Simulation summary

Crystal & Space group & System & Functional & Remark & Result & experiment \\
\hline
MgCd3Zn4O8 & R-3m, no. 166 & - & mBJ & - & me* 0.29 m₀ & - \\
HfZr3CN3 & P3m1, no. 156 & substitutional B on the C site, 1 of 4 replaced & r2SCAN meta-GGA & - & substitutional energy 1.50 eV & - \\
YSc2InN4 & I4/mmm, no. 139 & (100) slab, slab thickness = 4.6 Å & GGA-PBEsol & - & average nearest-neighbour interatomic distance 2.180 Å; film thickness t from the outermost nuclear positions 2.769 Å; smallest interatomic separation 2.076 Å & - \\
CaMgNi4 & F-43m, no. 216 & - & GGA-PBEsol & - & lattice constant a 6.909 Å & - \\
MoRu & P-6m2 & - & GGA-PBEsol & - & atomic volume 14.3 Å3/atom & - \\
SnSi4Ge5 & I-4m2, no. 119 & neutral Si self-interstitial, 30-site supercell & GGA-PBEsol & - & displacement d_max of the most displaced host atom 0.166 Å & - \\
Mn2FeSn & Ama2, no. 40 & (100) slab, slab thickness = 6.3 Å & GGA-PBEsol & - & surface energy σ 1.82 J/m^2 & - \\
γ-InSe & R3m & sheet, 2 layers & DFT-LDA & - & ionisation energy 5.85 eV & - \\
NbB2 & - & (11-20) film, about 9 Å thick, with W for the outermost Nb & GGA-PBEsol & - & average nearest-neighbour interatomic distance 1.983 Å; separation of the outermost nuclei along the surface normal 7.777 Å; separation between a replacement atom and the closest atom in the rest of the thin film 2.297 Å & - \\
TiPBr & - & freestanding sheet & r2SCAN meta-GGA & doubtful & conduction band minimum below the vacuum level 4.19 eV & - \\
Ag2CO3 & P21/m & (001) surface, 5.0 Å film & PW91 & - & calculated min. direct gap 1.810 eV & - \\
Mo3Nb2VS12 & - & freestanding sheet & r2SCAN meta-GGA & - & work function Φ 6.17 eV & - \\
Ti & Fm-3m, no. 225 & - & CHGNet 0.3.0 (machine-learned potential) & - & atomic volume 17.4 Å3/atom & Ti (P63/mmc): volume 17.66 Å³/atom (diffraction) \\
Ni2B & I4/mcm, no. 140 & - & GGA-PBEsol & - & formation enthalpy -0.35 eV atom⁻¹ & formation enthalpy -63.8 kJ/mol (tetragonal, 298 K) \\
Ni3Sn4 & C2/m & (001) surface, 5.0 Å film & GGA-PBEsol & - & surface energy σ 1.02 J/m^2 & - \\
NbVP2 & Imm2, no. 44 & (010) slab, slab thickness = 8.2 Å & GGA-PBE & - & work function Φ 4.70 eV & - \\
Ga2NP & R3m, no. 160 & (11-20) slab, slab thickness = 5.3 Å & MS2 & - & ionisation energy 5.38 eV & - \\
WMo3SSe7 & Cm, no. 8 & freestanding sheet, 1 monolayer & HSE06@PBE & doubtful & ionisation energy 5.54 eV & - \\
Ta2O5 & Cmmm, no. 65 & neutral O monovacancy (site 1 of 3), 28-site supercell & GGA-PBE & doubtful: the moment doesn't fit the electron count, so bands are partly filled on this k-mesh & total spin moment ms of the cell 1.191 μ_B; largest local magnetic moment (spin contribution) 0.265 μ_B & - \\
Pb2SSe & Pmn21, no. 31 & (100) slab, slab thickness = 8.6 Å & r2SCAN meta-GGA & - & ionisation energy 4.67 eV & - \\
1T-PtS2 & - & freestanding sheet, 4-layer slab & rev-vdW-DF2 & - & average nearest-neighbour interatomic distance 2.400 Å; separation of the outermost nuclei along the surface normal 17.17 Å; average interlayer spacing 4.903 Å & - \\
Al3P2As & P3m1 & (11-20) surface, 9.9 Å film & r2SCAN meta-GGA & - & ionisation energy 5.83 eV & - \\
ZnSb2O4 & P42/mbc, no. 135 & substitutional Sn on the Sb site, 1 of 8 replaced & PBE0@PBE & doubtful & calculated largest energy gap near the Fermi level 1.645 eV; total spin moment ms of the cell 1 μ_B & - \\
WMoS4 & C2/m, no. 12 & freestanding sheet, 1 monolayer & DFT-LDA & - & conduction band minimum below the vacuum level 4.27 eV & - \\